ScGe₂BiTe₅ [R3m] by r2SCAN+rVV10 (remark: doubtful: the gap is so narrow that the bands may be crossed or inverted) => calculated band-gap energy 0.06 eV
Li₂HgSiSe₄ [I-42m] by r2SCAN0 => calculated band-gap energy 3.11 eV
MgLaCuAsP [Cm] by HSE06 => calculated band-gap energy 0.99 eV
K4NiPdTe4 [C2/m] by evGW0@PBEsol => calculated band-gap energy 1.01 eV
CrTa₄ZrB₆ [P2/m] by PBEsol => calculated band-gap energy 0.00 eV
Tl3SeO3F3 [R3m] by HSE06 => calculated band-gap energy 3.42 eV
C₁₂H₁₄Cl₄N₄O₂Pt [P-1], at 3 GPa by MN15 => calculated band-gap energy 4.68 eV
PbGaBO4 [Pnma] by GW (G0W0@r2SCAN) => calculated band-gap energy 4.65 eV
Ti₂Ni₂SiGe [P2₁/m] by HSE06 => calculated band-gap energy 0.00 eV
V2RhNi [P4/mmm] by AM05 => calculated band-gap energy 0.00 eV
NbZn₂Tl [P4/mmm] by PBEsol => calculated band-gap energy 0.00 eV
La7YO12 [Pm], +0.8% biaxial strain in the (001) plane by r2SCAN => calculated band-gap energy 2.82 eV
La₄TiZrO₁₀ [Amm2] by HSE06 => calculated band-gap energy 4.81 eV
ZrIrAs [P-43m] by r2SCAN => calculated band-gap energy 0.00 eV
C10H6O6 [C2/c], at 1 GPa by optB88-vdW => calculated band-gap energy 2.26 eV
NiCoSe₃ [Cmc2₁] by mBEEF => calculated band-gap energy 0.00 eV
Mg₂SnS₂Te [I4/mmm] by HSE06 (remark: doubtful: the gap is so narrow that the bands may be crossed or inverted) => calculated band-gap energy 0.13 eV
Cr₂AlC [R3m] by HSE06 => calculated band-gap energy 0.00 eV [observed: Cr2AlC (P63/mmc): band gap = 0 eV (a metal, no gap)]
Al2Ti2O7 [C2/m] by DD-r2SCANH => calculated band-gap energy 5.66 eV
Ag₂UO₄ [Cmmm] by r2SCAN50 => calculated band-gap energy 5.82 eV
C₁₆H₆Cl₂N₄ [P2₁/c], at 1 GPa by RS-DDH (remark: doubtful: the cell may not be fully relaxed) => calculated band-gap energy 2.62 eV
Sc3TlC [Pm-3m] by WC => calculated band-gap energy 0.00 eV
Hg₇Cu [Fmmm] by HSE06 => calculated band-gap energy 0.00 eV
Al₆Si₅ [R-3c], at 10 GPa by PBEsol => calculated band-gap energy 0.31 eV